Computed values

CsCl-type iron monoaluminide was studied in MACE-MPA-0 (machine-learned potential) (remark: without LO-TO splitting), where its highest zone-center phonon equals 294 cm-1.
cubic C1 Sc3 Si1 in #221 was studied in r2SCAN, where its volume equals 17 Å³/atom.
Within PBEsol+SOC, cubic Mn1 Rh1 in #221 is found to have a magnetic moment of 2.0 μB/atom.
Within PBEsol, trigonal Ga2 Ge1 Mn2 in #164 is found to have a volume of 14 Å³/atom.
Within PBEsol, rhombohedral Al1 Ga1 Sb2 in #160 is found to have a computed smallest direct gap of 0.276 eV.
Within HSE06, tetragonal In1 Nb3 Zn2 in #123 is found to have a bulk modulus of 149 GPa.
trigonal C1 Mo1 Ru1 V1 in #164 was studied in PBEsol, where its formation energy equals -0.2 eV/atom.
When Ag1 Al1 Li2 (F-43m) is measured, the volume is 16.00 Å³/atom (diffraction). cubic Ag1 Al1 Li2 in #216 was studied in HSE06, where its volume equals 16 Å³/atom.
cubic Cu1 Te4 Zn3 in #215 (-1% biaxial strain in the (110) plane) was studied in PBEsol+D3(BJ), where its computed band gap equals 0.0 eV.
trigonal Al1 N2 Sc1 in #156 (-2.25% uniaxial strain along [11-20]) was studied in HSE06, where its computed smallest direct gap equals 4.335 eV.
Within M06-SX, orthorhombic Al1 As1 In1 P1 in #25 is found to have a computed band gap of 1.7 eV.
cubic Ag1 Ge1 Sn1 in #216 (on the lattice of SnPtGe) was studied in PBEsol (remark: without LO-TO splitting), where its highest zone-center phonon equals 167 cm-1.
Within HISS, In3BN3P in P3m1 is found to have a computed smallest direct gap of 0.684 eV.
Within r2SCAN, orthorhombic Co2 Mn1 Sn3 in #65 (-1% biaxial strain in the (100) plane) is found to have a density of states within about 0.2 eV of the Fermi level of 0.570 states/eV per atom, a spin polarisation near the Fermi level of -2.50 %, a largest spin moment on one atom of 3.403 μB, an energy relative to the unstrained cell of 2.262 meV/atom and a mean in-plane stress, positive in tension of -2.060 GPa.
Within HSE06+BSE, BiNbO4 in C2/c (+2% biaxial strain in the (001) plane, other dimensions held) is found to have a binding energy of the lowest direct exciton of 0.347 eV, an energy of the lowest bright exciton of 3.665 eV and a refractive index at 589 nm with excitons of 2.592.
Within PBEsol, hexagonal Ag1 Cs3 Te1 in #176 (-1% uniaxial strain along [0001]) is found to have a volume of 46 Å³/atom.
As measured, NbAs (I41md) has a volume of 17.39 Å³/atom (diffraction). Within HISS, NbAs in I41md is found to have a volume of 17 Å³/atom.
rhombohedral H2 Hf1 S1 in #160 (on the lattice of HfSeH2) was studied in PBEsol, where its lowest optical phonon at the zone centre (negative if imaginary) equals 231.8 cm⁻¹.
tetragonal Cu1 F1 Se1 Sr1 in #129 (+2% uniaxial strain along [110]) was studied in PBEsol (remark: without LO-TO splitting), where its highest zone-center phonon equals 306 cm-1.
orthorhombic Ga1 In1 S2 in #46 was studied in PET-MAD-S 1.6 (machine-learned potential), where its elastic Debye temperature equals 242.5 K.
Within LDA, tetragonal Al1 B1 O4 Zn1 in #82 (+1.6% biaxial strain in the (001) plane, other dimensions held) is found to have an energy relative to the unstrained cell of 5.628 meV/atom and a mean in-plane stress, positive in tension of 5.559 GPa.
tetragonal Ca2 Si1 Te4 in #121 was studied in PBEsol, where its mean electronic relative permittivity equals 5.662 and its long-wavelength refractive index (mean over directions) equals 2.379.
monoclinic Cd1 Hg2 Mg1 Se4 in #6 was studied in PBEsol, where its shear modulus (Hill average) equals 14.02 GPa, its Young's modulus (Hill average) equals 38.46 GPa, its Poisson's ratio (Hill average) equals 0.371, its longitudinal speed of sound in a polycrystal equals 3.290 km/s and its transverse speed of sound in a polycrystal equals 1.488 km/s.
monoclinic Hg2 Mg3 S4 Se2 Zn1 in #6 was studied in mBJ, where its electron effective mass equals 0.22 m_e.
Y4NbV3Si4 in I-42m (on the lattice of Sc4NbV3Si4) was studied in AM05, where its density of states within about 0.4 eV of the Fermi level equals 0.874 states/eV per atom and its largest spin moment on one atom equals 0.010 μB.
orthorhombic N3 Sc2 Zr1 in #71 (-1.5% uniaxial strain along [010]) was studied in r2SCAN (remark: without LO-TO splitting), where its highest zone-center phonon equals 550 cm-1.
Within SevenNet-0 (machine-learned potential), cubic Ni2 Sb1 Zn1 in #225 is found to have a lowest optical phonon at the zone centre (negative if imaginary) of 84.19 cm⁻¹.
cubic Ir1 Li1 Sn1 Zr1 in #216 was studied in PET-MAD-S 1.6 (machine-learned potential), where its formation energy equals -0.7 eV/atom.
Within r2SCAN, hexagonal C1 Sb1 V2 in #194 is found to have a density of 7.221 g/cm³, a mean distance to the nearest neighbour of 2.255 Å, a lattice constant a of 3.177 Å, a lattice constant c of 12.40 Å and a mean distance from the Sb site to its 12 nearest neighbours of 3.002 Å.
Within r2SCAN, orthorhombic Fe3 Ga2 Ni3 in #69 is found to have a density of states within about 0.4 eV of the Fermi level of 0.749 states/eV per atom, a spin polarisation near the Fermi level of -55.42 %, a highest zone-centre vibration of the computed cell of 298.3 cm⁻¹ and a largest spin moment on one atom of 2.943 μB.
tetragonal Si5 Sn3 in #121 was studied in LDA, where its transverse speed of sound in a polycrystal equals 3.271 km/s and its elastic Debye temperature equals 370.3 K.
orthorhombic Pd1 Si2 in #58 was studied in MACE-MPA-0 (machine-learned potential), where its volume equals 16 Å³/atom.